Simulation summary

Crystal & Space group & Case & Functional & Remark & Result & observed \\
\hline
LiCr2Re2F15 & P6_322, #182 & (0001) surface & r2SCAN+U & may be polar & surface energy γ 0.69 J/m2 & - \\
CsNiO2 & Cmce, #64 & - & r²SCAN & - & bulk modulus K 40 GPa & - \\
Zr2SiO6 & P-1, #2 & - & r²SCAN & - & E_f -3.46 eV per atom & - \\
Ba5Ti4Ge(BO3)10 & R-3, #148 & - & r2SCAN+rVV10 & - & bulk modulus K 108 GPa & - \\
Ba7Gd6NiTe12 & R-3, #148 & - & r²SCAN & - & calculated bandgap 0.27 eV & - \\
GeB2Se5 & C222_1, #20 & - & r2SCAN+rVV10 & - & E_f -0.13 eV per atom & - \\
Fe2OCl4 & C2/m, #12 & - & r2SCAN+U+rVV10 & - & maximum local moment m_max 3.57 μB; magnetization 0.00 T; energy of the lowest non-ferromagnetic order relative to the ferromagnetic state -201 meV per magnetic atom & - \\
Zn3NiS5 & Pmn2_1, #31 & - & r2SCAN+rVV10 & - & maximum local moment m_max 1.40 μB; magnetization 0.00 T; energy of the lowest non-ferromagnetic order relative to the ferromagnetic state -99.2 meV per magnetic atom & - \\
CuTiO2 & C2/m, #12 & - & r2SCAN+U & - & energy of the lowest non-ferromagnetic order relative to the ferromagnetic state -12 meV per magnetic atom & - \\
Fe2Sc2OF10 & Fmmm, #69 & - & r2SCAN+U & - & magnetic moment 0.00 μ_B/atom & - \\
CuCF6 & P2_1, #4 & - & r2SCAN+rVV10 & - & calculated bandgap 0.87 eV & - \\
Co2TiSi & P6_3/mmc, #194 & - & r²SCAN & - & magnetic moment 0.00 μ_B/atom & Co2TiSi (Fm-3m): saturation moment per atom = 0.4725 μB (polycrystal, 2 K, SQUID-VSM saturation magnetization) \\